Calculated properties

Crystal, Symmetry, lab value, Theory, Result
rutile niobium dioxide, P42/mnm, NbO2 (I41/a): volume = 11.72 Å³/atom (diffraction), LDA, mean atomic volume 11 A^3/atom
AlB7P8, Fmm2, -, PBE+D3(BJ), mean atomic volume 16 A^3/atom
GeCdZn4O6, Cm, -, HSE06, calculated energy band gap 1.7 eV
TaWMo2N4, P3m1, -, PET-MAD-S 1.6 (machine-learned potential), mean atomic volume 12 A^3/atom